With r²SCAN, we obtain for FrWCl7 (space group P212121) a theoretical VBM–CBM gap of 0.59 eV.

Calculations on Al2ZrO5 (space group Cmcm) with AFQMC on cohesion (against r²SCAN) yield an AFQMC correction to E_coh of 0.01 eV atom⁻¹.

Calculations on the (105) Ti3W5Ru2 surface (space group P4/mmm, No. 123) with r²SCAN yield a surface formation energy of 3.09 J/m2.

Calculations on TlFeTe2 (space group P21/c) with HSE yield a theoretical direct band gap of 1.32 eV, a theoretical band gap with SOC of 1.28 eV, a D_calc of 6.17 g/cc and a signed distance to the hull of all other phases (positive above) of 53 meV per atom. Experimentally, TlFeTe2 (phase not stated) has a band gap of 0.42 eV (electrical conductivity vs temperature).

With r²SCAN, we obtain for TaRe2Al (space group Fm-3m) a net magnetization of 0.00 μB per atom.

Calculations on La3V4Fe3 (space group P4/nmm) with r²SCAN yield a formation energy from the elements of 0.11 eV atom⁻¹.

With r²SCAN, we obtain for the (113) ScCoPdIn surface (space group P4/nmm, No. 129) an E_vac − E_F of 3.98 eV.

With r²SCAN, we obtain for La2O3 (lanthanum(III) oxide) (space group I-43d, No. 220) a D_calc of 6.80 g/cc and an atomization energy per atom of 6.61 eV atom⁻¹. In experiments on La2O3 (P-3m1), the cohesive energy is 7.0141 eV per atom (0 K). In experiments on La2O3 (hexagonal, P-3m1), the density is 6.51 g/cm³ (X-ray).

With r²SCAN+rVV10, we obtain for Y2ZrN2S2 (space group Pnma, No. 62) a D_calc of 4.68 g/cc, a signed distance to the hull of all other phases (positive above) of 15 meV per atom and an atomization energy per atom of 6.52 eV atom⁻¹.

Calculations on BaNiN (space group P42/mmc, No. 131) with GGA-PBEsol yield a volume of 17.9 A^3/atom. Measurements on BaNiN (Pnma) find a volume of 19.89 Å³/atom (diffraction).

Calculations on Co4ZnGa3 (space group Im-3m) with r²SCAN yield a volume of 11.7 A^3/atom.

Calculations on Ba3Zr2S7 (space group P42/mnm, No. 136) with r²SCAN+rVV10 yield a theoretical direct band gap of 1.18 eV. When it is measured, the band gap is 1.28 eV (single crystal, 295 K, photoluminescence peak).

Calculations on Co3AuO6 (space group P2/m) with r²SCAN+U yield a maximum on-site magnetic moment of 2.78 μB, a μ_0M_s of 0.00 T and an energy of the lowest non-ferromagnetic order relative to the ferromagnetic state of -204 meV per magnetic atom.

With r²SCAN+rVV10, we obtain for Nb2S5 (space group Cm, No. 8) a volume of 21.3 A^3/atom.

With r²SCAN, we obtain for MnAuSi2 (space group Pmmn, No. 59) a maximum on-site magnetic moment of 1.84 μB, a μ_0M_s of 0.00 T, an abs((N_↑ − N_↓)/(N_↑ + N_↓)) at E_F of 0.00 % and an energy of the lowest non-ferromagnetic order relative to the ferromagnetic state of -16 meV per magnetic atom.

Calculations on CdSnSb2 (space group P3m1) with r²SCAN+rVV10 yield a formation energy from the elements of 0.01 eV atom⁻¹.

With r²SCAN+rVV10, we obtain for Cs2S2 (dicesium disulfide) (space group Immm, No. 71) a net magnetization of 0.00 μB per atom.

Calculations on NiSi(BO3)2 (space group R-3) with r²SCAN+U yield a formation energy from the elements of -2.47 eV atom⁻¹.

With r²SCAN, we obtain for Tl2CaO4 (space group Cmcm, No. 63) a bulk modulus B_0 of 129 GPa.

Calculations on Zn3O2Se (space group P21/c, No. 14) with r²SCAN+rVV10 yield a D_calc of 5.71 g/cc, a signed distance to the hull of all other phases (positive above) of 61 meV per atom and an atomization energy per atom of 3.57 eV atom⁻¹.

With r²SCAN+rVV10, we obtain for Ti2SnO5 (space group C2/m) a D_calc of 4.84 g/cc, a signed distance to the hull of all other phases (positive above) of 132 meV per atom and an atomization energy per atom of 6.21 eV atom⁻¹.

With r²SCAN, we obtain for BeB2 (space group P63/mmc) a net magnetization of 0.00 μB per atom.

With HSE, we obtain for BiGaO3 (space group Cm, No. 8) a theoretical direct band gap of 4.09 eV.

Calculations on Sr2SnWO6 (space group P21, No. 4) with r²SCAN yield a D_calc of 6.44 g/cc, a signed distance to the hull of all other phases (positive above) of 120 meV per atom and an atomization energy per atom of 5.74 eV atom⁻¹.